DFT results

1. Fe3Ga (Pm-3m, cubic), at the lattice parameters of Fe3Si: r²SCAN electronic density of states near the Fermi level (within about 0.2 eV) 0.327 states/eV per atom, mean Fermi velocity ⟨v_F⟩ 3.760 10⁵ m/s, spin polarisation near the Fermi level -50.10 %, largest local magnetic moment (spin contribution) 2.483 μ_B; vs lab value: unstrained Fe3Ga (Fm-3m): ordered moment = 1.5 μB (for Fe, 298 K, site A)
2. bcc tantalum: r²SCAN electronic density of states near the Fermi level (within about 0.2 eV) 1.255 states/eV per atom, mean Fermi velocity ⟨v_F⟩ 6.178 10⁵ m/s, intraband plasma frequency ω_p (isotropic average) 8.848 eV, direction-averaged ρλ 4.333 10⁻¹⁶ Ω m²; vs lab value: plasma energy = 7.2 eV (295 K, Drude fit)
3. WAsBr (P-6m2), at 1.5 GPa: PBE+D3(BJ) electronic density of states near the Fermi level (within about 0.2 eV) 0.735 states/eV per atom
4. Li2InCd (Fm-3m), at 2 GPa: r²SCAN electronic density of states near the Fermi level (within about 0.2 eV) 0.255 states/eV per atom
5. In2AuAlSb4 (P-4m2, tetragonal), at the lattice parameters of In2GaAlSb4: GGA-PBE electronic density of states near the Fermi level (within about 0.2 eV) 0.461 states/eV per atom
6. TaVN2 (P3m1, trigonal), (0001) in-plane biaxial strain of -3%: GGA-PBE electronic density of states near the Fermi level (within about 0.2 eV) 0.324 states/eV per atom, mean Fermi velocity ⟨v_F⟩ 2.366 10⁵ m/s, E(ε) − E(0) 23.08 meV atom⁻¹, average in-plane stress (tensile positive) -10.96 GPa
7. Sc2ZnSi (P4/mmm, tetragonal), P = 6 GPa: DFT-LDA electronic density of states near the Fermi level (within about 0.2 eV) 0.598 states/eV per atom, mean Fermi velocity ⟨v_F⟩ 2.876 10⁵ m/s
8. TiNbCu4 (F-43m, cubic): GGA-PBE electronic density of states near the Fermi level (within about 0.2 eV) 1.597 states/eV per atom
9. NaCl-type erbium monosulfide: GGA-PBE (remark: not the ground state) electronic density of states near the Fermi level (within about 0.2 eV) 3.610 states/eV per atom, mean Fermi velocity ⟨v_F⟩ 0.606 10⁵ m/s, spin polarisation near the Fermi level -94.40 %, largest local magnetic moment (spin contribution) 2.311 μ_B
10. Sn2PbSi (P3m1, trigonal), P = 4.5 GPa: PBEsol+D3(BJ) electronic density of states near the Fermi level (within about 0.2 eV) 0.230 states/eV per atom, mean Fermi velocity ⟨v_F⟩ 4.812 10⁵ m/s
11. Y2CNIBr, 2D sheet: DFT-LDA electronic density of states near the Fermi level (within about 0.2 eV) 0.181 states/eV per atom
12. ZrSi3C2Ge2 (P3m1, trigonal): RPBE electronic density of states near the Fermi level (within about 0.2 eV) 0.309 states/eV per atom
13. NbMo2 (P-3m1, trigonal): GGA-PBEsol electronic density of states near the Fermi level (within about 0.2 eV) 0.536 states/eV per atom, mean Fermi velocity ⟨v_F⟩ 7.585 10⁵ m/s
14. WMo2GeSi5 (Cm, monoclinic): GGA-PBEsol electronic density of states near the Fermi level (within about 0.2 eV) 0.095 states/eV per atom
15. PdNi3GeSi3 (Pm, monoclinic), -2% [010] uniaxial strain: GGA-PBE electronic density of states near the Fermi level (within about 0.2 eV) 0.338 states/eV per atom, E(ε) − E(0) 0.915 meV atom⁻¹, tension-positive uniaxial stress -0.828 GPa
16. NaGa4 (I4/mmm, tetragonal): DFT-LDA electronic density of states near the Fermi level (within about 0.2 eV) 0.222 states/eV per atom